Simulation summary

When SrAu₂Si₂ (I4/mmm) (on the lattice of SrCu2Si2) is calculated with HLE17, the average DOS within approximately ±0.2 eV of the Fermi level is 0.248 states/eV per atom.
We ran PBEsol on iron chromium sulfide (C2/m) (at 12 GPa) and found that its average DOS within approximately ±0.2 eV of the Fermi level is 0.550 states/eV per atom.
When BaLaZr₂O₅ (P4/mmm) is calculated with vdW-DF2, the average DOS within approximately ±0.2 eV of the Fermi level is 0.251 states/eV per atom.
When chromium(II) selenide (P6₃/mmc) is calculated with PBEsol (remark: not the ground state), the average DOS within approximately ±0.2 eV of the Fermi level is 0.776 states/eV per atom, the ⟨v_F⟩ is 3.457 10⁵ m/s, the spin polarisation of the electronic states near the Fermi level is 40.86 % and the maximum local spin moment is 3.123 Bohr magnetons. Measurements on it find an ordered moment of 2.9 μB (powder, for Cr, in the basal plane, neutron diffraction).
We ran PBEsol on La₂PdCu (P4/mmm) and found that its average DOS within approximately ±0.2 eV of the Fermi level is 1.025 states/eV per atom, its ⟨v_F⟩ is 3.892 10⁵ m/s, its G_Hill is 14.38 GPa, its VRH-averaged elastic modulus E is 40.22 GPa, its stiffness matrix element C11 is 88.65 GPa and its stiffness matrix element C12 is 58.04 GPa.
We ran PBEsol+SOC on AuIn₂ (Fm-3m) (+1.5% uniaxial strain along [110], other dimensions held) and found that its average DOS within approximately ±0.2 eV of the Fermi level is 0.353 states/eV per atom and its ⟨v_F⟩ is 11.07 10⁵ m/s.
We ran r2SCAN on TaAu₂ (I4/mmm) (on the lattice of HfAu2) and found that its average DOS within approximately ±0.2 eV of the Fermi level is 0.783 states/eV per atom, its ⟨v_F⟩ is 3.793 10⁵ m/s, its intraband plasma frequency ω_p (isotropic average) is 4.360 eV, its intraband plasma frequency ω_p (E ∥ ab) is 4.422 eV, its Drude plasma frequency for light polarized along c is 4.235 eV and its ⟨ρλ⟩ (orientational average) is 11.29 10⁻¹⁶ Ω m².
We ran HISS on NiTi (P21/m) (+2% uniaxial strain along [100]) and found that its average DOS within approximately ±0.2 eV of the Fermi level is 0.288 states/eV per atom and its ⟨v_F⟩ is 4.356 10⁵ m/s.